DFT results

- LaAgSb2 [P4/nmm, no. 129]: SCAN average volume per atom 26.4 A^3/atom
- Eu2O2(SO4) [C2/c, no. 15]: PBE+D3 average volume per atom 12.5 A^3/atom [measured: volume = 12.36 Å³/atom (diffraction)]
- CdI2-type GeI2 [P-3m1]: DFT-r2SCAN cell length a 4.267 angstrom, unit-cell edge length c 7.169 angstrom [measured: a = 4.249 Å (CdI2 type)]
- BiTeI [P3m1], on the r2SCAN+rVV10 structure: G0W0@r2SCAN calculated min. direct gap 1.92 eV [measured: BiTeI (P-3m1): band gap = 0.38 eV]
- L12 Zr3Al: r2SCANh elastic stiffness c33 163 GPa, elastic stiffness c44 80.4 GPa, elastic stiffness c66 80.4 GPa
- tetragonal LiYF4: r2SCANh (remark: the highest of several in any direction) ω_LO(q → 0) 591 1/cm
- CsAg5Te3 [P42/mnm, no. 136]: DFT-r2SCAN cohesive energy per atom 2.79 eV/atom
- LaCuOS [P4/nmm, no. 129], r2SCAN-optimized structure: CAM-B3LYP calculated min. direct gap 5.81 eV [measured: band gap = 3.1 eV]
- sylvanite (AgAuTe4): B3LYP compression modulus 20 GPa [measured: bulk modulus = 41.1 GPa (low-pressure monoclinic P2/c, single crystal, 300 K, high-pressure XRD)]
- tetragonal TbPO4: r2SCANh formation energy -3.34 eV/atom [measured: formation enthalpy = -1969 kJ/mol, or -3.401 eV/atom (powder, 298.15 K, oxide-melt solution calorimetry)]
- ferroelectric LiTaO3 [R3c, no. 161]: r2SCAN0 calculated electronic band gap 6.60 eV [measured: band gap = 4.7 eV]
- rock salt MgS [Fm-3m, no. 225]: DFT-HSE06 (remark: without LO-TO splitting) highest phonon wavenumber at q = 0 (without LO–TO splitting) 233 1/cm [measured: highest zone-centre phonon = 240 cm⁻¹ (infrared spectroscopy)]